DFT results

Ba2 Ga4 In1 Mg1 Zn2 in C222 by r²SCAN+rVV10+SOC => cell volume per atom 23 A^3/atom
La-Au-Ga compound LaAuGa6 in P4/mmm, under 5 GPa by PET-OMAD-S (machine-learned potential) (remark: without LO-TO splitting) => highest phonon wavenumber at q = 0 (without LO–TO splitting) 275 cm^-1
α-Sn in Fd-3m, -1.2% biaxial strain in the (001) plane by TM => density of electronic states g(E) within roughly 0.2 eV on either side of the Fermi level 0.036 states/eV per atom, total energy per atom referenced to zero strain 2.758 meV per atom, direction-averaged in-plane stress σ_ip (positive for tension) -0.904 GPa
SnHfO3 (tin hafnium oxide) in R3m, -4.5% (0001) biaxial strain by DFT (LDA) => total energy per atom referenced to zero strain 53.52 meV per atom, direction-averaged in-plane stress σ_ip (positive for tension) -14.00 GPa
B1 Ge1 P1 Si1 in Cc by DFT-r2SCAN => cell volume per atom 16 A^3/atom
As1 Fe2 P1 Te2 in P-1 by DFT-HSE06 => calculated energy band gap 1.7 eV
Mo-Ni compound MoNi4 in R-3m by AM05 (remark: doubtful) => density of electronic states g(E) within roughly 0.2 eV on either side of the Fermi level 1.663 states/eV per atom
Ni-Au-Cu-Sn compound NiAu2CuSn2 in Immm by DFT-HSE06 (remark: without LO-TO splitting) => highest phonon wavenumber at q = 0 (without LO–TO splitting) 188 cm^-1
VSnS2Se2 in P-3m1 by PBEsol+SOC => density of electronic states g(E) within roughly 0.2 eV on either side of the Fermi level 0.278 states/eV per atom, largest on-site spin moment 1.158 μ_B, maximum absolute local orbital moment 0.011 μ_B
SrMn2P2 in P-3m1 by DFT-PBEsol => cell volume per atom 17 A^3/atom
zinc-blende CoN, under 9 GPa by AM05 (remark: without LO-TO splitting) => highest phonon wavenumber at q = 0 (without LO–TO splitting) 679 cm^-1
Ag1 As2 Sb1 in I-42d by DFT-HSE06 => formation enthalpy 0.1 eV/atom
Al3 As2 P1 in Imm2, +3% (001) biaxial strain by PET-OMat-S (machine-learned potential) => directionally averaged lattice thermal conductivity κ_L at 300 K 38.91 W/mK, orientation-averaged phonon thermal conductivity at 300 K for isotopically pure material 38.91 W/mK
I5 P1 Rb2 in I4mm by BLYP+D3(BJ) => cell volume per atom 43 A^3/atom
YAl2 in P63/mmc by vdW-DF-cx => cell volume per atom 20 A^3/atom
MoRh in P21/m, on the lattice of TaRh by WC => density of electronic states g(E) within roughly 0.2 eV on either side of the Fermi level 0.918 states/eV per atom, mean Fermi speed 4.161 10⁵ m/s
Sc-Pd-Zn-Sn compound ScPdZnSn in F-43m by WC => density of electronic states g(E) within roughly 0.2 eV on either side of the Fermi level 0.453 states/eV per atom, mean Fermi speed 6.250 10⁵ m/s
F5 Se2 Si1 in C2/m, [100]–[010] shear strain: +1.5% by HSE06+D3(BJ) => calculated energy band gap 0.0 eV
NbO (niobium oxide) in Pm-3m by PET-MAD-S 1.6 (machine-learned potential) => cell volume per atom 13 A^3/atom; vs experiment: volume = 12.44 Å³/atom (diffraction)
B2 La1 Mo2 N2 Y1 in P4mm by DFT-HSE06 (remark: doubtful: it includes the strain energy of another functional's geometry) => formation enthalpy -0.9 eV/atom
Tl2CuSbS4 in I-42m by DFT-r2SCAN => cell volume per atom 28 A^3/atom
Ca-Ag-In compound CaAg2In in Fm-3m, under 6 GPa by N12-SX => calculated energy band gap 0.0 eV
Cl4 In3 O4 V1 in Fmm2 by HSE06+D3(BJ) => minimum optical phonon frequency ω_min at the Γ point (imaginary modes negative) 80.79 cm^-1
Ca4As2BrI in R-3m, +3% shear strain between [11-20] and [1-100] by DFT-r2SCAN => mean nearest-neighbour distance 2.984 Å, shortest bond length from I to its first coordination sphere 3.375 Å, first-shell I bond distance (max.) 3.425 Å
Pb1 S1 Se1 Sn1 in C2/m by vdW-DF2 (remark: doubtful) => hole effective mass (harmonic mean over directions) 0.140 mₑ
NaInTe2 in P-4m2 by DFT-PBEsol => cell volume per atom 38 A^3/atom; vs experiment: NaInTe2 (I4/mcm): volume = 31.53 Å³/atom (diffraction)
Cd4 S1 Se2 Te1 in R3m by SevenNet-l3i5 (machine-learned potential) => cell volume per atom 24 A^3/atom
La2IrCuC in P4/mmm by DFT-HSE06 => calculated energy band gap 0.0 eV
Na6 O2 S1 in P-31m by DFT-r2SCAN => compression modulus 30 GPa
LaY2Cu in P4/mmm by DFT-r2SCAN => in-plane ρλ product 9.878 10⁻¹⁶ Ω m², ρ_0 × λ (∥ c) 24.39 10⁻¹⁶ Ω m²
Li5TaO5 (lithium tantalum oxide) in C2/m by DFT-PBEsol => formation enthalpy -2.4 eV/atom
La2InSi (lanthanum indium silicide) in Fm-3m, at the lattice parameters of La2InGa by DFT-HSE06 => calculated energy band gap 0.0 eV